With r2SCAN shifted to the HSE06 gap, we obtain for Zn$_3$As$_2$O$_6$ [P2$_1$/c] an onset of direct absorption at 1 per μm of 5.17 eV, a calculated onset above band gap of 0.02 eV, an onset of direct absorption at 10 per μm of 5.42 eV, a direct absorption at 589 nm of 0.00 per μm and an efficiency of an ideal solar cell 0.5 μm thick by direct absorption of 0.0 %. Calculations on Zn$_3$Al$_2$ [Fddd] with DFT-r2SCAN yield a nearest neighbours (Zn–Zn) of 2.66 Å and a nearest neighbours (Zn–Al) of 2.67 Å. With DFT-r2SCAN, we obtain for Ba$_2$MgAu [P4/mmm] a mean Bader basin volume (Ba) of 31.5 Å³, a mean Bader basin volume (Mg) of 44.0 Å³ and a mean Bader basin volume (Au) of 38.8 Å³. With r2SCAN+rVV10 shifted to the HSE06 gap, we obtain for C$_6$H$_3$Br$_3$N$_2$ [Pca2$_1$] a refractive index at long wavelengths of 1.81, an electronic permittivity of 3.29, a refractive index at 589 nm of 1.85, a birefringence at long wavelengths of 0.159, a birefringence at 589 nm of 0.171 and a Abbe number of 32. With DFT-r2SCAN, we obtain for Al$_2$SnO$_4$F$_2$ [Pnma] a mean Bader charge (Al) of 2.61 e, a mean Bader charge (Sn) of 2.53 e, a mean Bader charge (O) of -1.48 e and a mean Bader charge (F) of -0.91 e. With DFT-r2SCAN, we obtain for CrNi$_6$Cu [P4/mmm] an interband ε2 (3 eV) of 14 and an interband ε2 (5 eV) of 4.7. Calculations on skutterudite CeRu₄Sb₁₂ with DFT-r2SCAN yield a shear modulus of 59.1 GPa, a Young's modulus of 149 GPa, a Poisson ratio of 0.26, a density of 8.21 g/cm³, a hydrostatic bulk modulus of 103 GPa and a universal anisotropy index of 0.31. Experiment gives it a bulk modulus of 96.6 GPa (filled skutterudite, single crystal, 4.2 K, ultrasonic phase comparison). With r2SCAN+U, we obtain for LuFePoO$_6$ [P-31c] a field gradient Vzz (Po) of 7.10 ×10²¹ V/m², a field gradient's asymmetry (Po) of 0.00, a field gradient Vzz (O) of 10.7 ×10²¹ V/m², a field gradient's asymmetry (O) of 0.64, a quadrupole coupling size (O) of 6.65 MHz and a highest NQR line (O) of 1.87 MHz. With DFT-r2SCAN, we obtain for K$_2$PmYO$_4$ [P2/m] a formation energy of -2.9 eV per atom. With DFT-r2SCAN, we obtain for Ti$_6$CoCu [I4/mmm] a volume of 15 Å³ per atom. Calculations on Sr$_3$AgZn$_3$ [C2/m] with DFT-r2SCAN yield an electrons per atom (filled shells, Ag 4d) of 9.9, a band centre from the Fermi level (filled shells, Ag 4d) of -5.05 eV, an electrons per atom (filled shells, Zn 3d) of 10 and a band centre from the Fermi level (filled shells, Zn 3d) of -7.38 eV. With r2SCAN+rVV10, we obtain for Sr$_3$N [P6$_3$/mcm] an electrons per atom (filled shells, N 2p) of 4.9 and a band centre from the Fermi level (filled shells, N 2p) of -2.19 eV. With DFT-r2SCAN, we obtain for Fe$_2$Rh [P-3m1] an interband ε2 (0.5 eV) of 50, an interband ε2 (0.75 eV) of 63, an interband ε2 (1 eV) of 42, an interband ε2 (1.25 eV) of 35, an interband ε2 (1.5 eV) of 30 and an interband ε2 (2 eV) of 24. Calculations on L12 ZrPt$_3$ [Pm-3m] with DFT-r2SCAN yield a shear modulus of 111 GPa, a Young's modulus of 288 GPa, a Poisson ratio of 0.30, a density of 17.3 g/cm³, a hydrostatic bulk modulus of 242 GPa and a universal anisotropy index of 0.17. With r2SCAN+rVV10, we obtain for La$_4$ScTe$_5$ [R-3m] an interband ε2 (0.5 eV) of 15, an interband ε2 (0.75 eV) of 5.6, an interband ε2 (1 eV) of 3.5, an interband ε2 (1.25 eV) of 3.0, an interband ε2 (1.5 eV) of 3.1 and an interband ε2 (2 eV) of 3.5. With DFT-r2SCAN, we obtain for Ba3RhIn [C2/m] a mean interband ε2 from 800 to 2500 nm of 23.